tremolite (Ca$_2$Mg$_5$Si$_8$O$_{22}$(OH)$_2$) by r2SCANh => calculated minimum direct energy gap 6.73 eV
LaCoGe$_3$ (space group I4mm) by rev-vdW-DF2 => atomic volume 18.6 Å^3/atom [expt.: volume = 18.67 Å³/atom (diffraction)]
rock-salt barium oxide by r2SCAN+rVV10 => elastic stiffness coefficient c$_{33}$ 141 GPa, elastic stiffness coefficient c$_{44}$ 33.5 GPa, elastic stiffness coefficient c$_{66}$ 33.5 GPa [expt.: C44 = 35.5 GPa (single crystal, 293 K, ultrasonic)]
AgVO$_2$(IO$_3$)$_2$ (space group Pccn), using the r²SCAN-relaxed structure by r2SCANh => calculated bandgap 2.31 eV
Zr3Al (space group Pm-3m) by LDA => elastic stiffness coefficient c$_{33}$ 164 GPa, elastic stiffness coefficient c$_{44}$ 81.3 GPa, elastic stiffness coefficient c$_{66}$ 81.3 GPa
α-SnO (space group P4/nmm) by r2SCAN+D4 => atomic volume 17.4 Å^3/atom [expt.: volume = 17.46 Å³/atom (diffraction)]
USi3 (space group Pm-3m) by r2SCAN+D4 => ΔE$_f$ -0.34 eV atom⁻¹ [expt.: formation enthalpy = -31.2 kcal/mol (298 K)]
inverse spinel cobalt ferrite (space group Imma) by PBE+U => calculated bandgap 1.15 eV
triiron silicide (space group Fm$\bar{3}$m) by r2SCAN+rVV10 => longitudinal sound speed c$_l$ 5.88 km s⁻¹, shear wave velocity 2.76 km s⁻¹, Debye temperature θ$_D$ 374 K [expt.: Debye temperature = 437 K (calorimetric)]
epsilon-iron monosilicide by r2SCAN => orientation-averaged shear modulus G 134 GPa, Young's modulus (isotropic average) 328 GPa, isotropic Poisson ratio ν 0.222, elastic stiffness coefficient c$_{11}$ 367 GPa, elastic stiffness coefficient c$_{12}$ 112 GPa, elastic stiffness coefficient c$_{13}$ 112 GPa [expt.: shear modulus = 116.5 GPa (ultrasonic interferometry with synchrotron X-rays), Young's modulus = 312 GPa (polycrystal, 273 K, flexural resonance), C11 = 316.7 GPa (single crystal, 300 K), C12 = 113 GPa (single crystal, 300 K)]
L12 ZrRh$_3$ by PBE0 => cell parameter a 3.911 Å [expt.: a = 3.927 Å]
β-potassium sulphate by LDA => calculated minimum direct energy gap 5.74 eV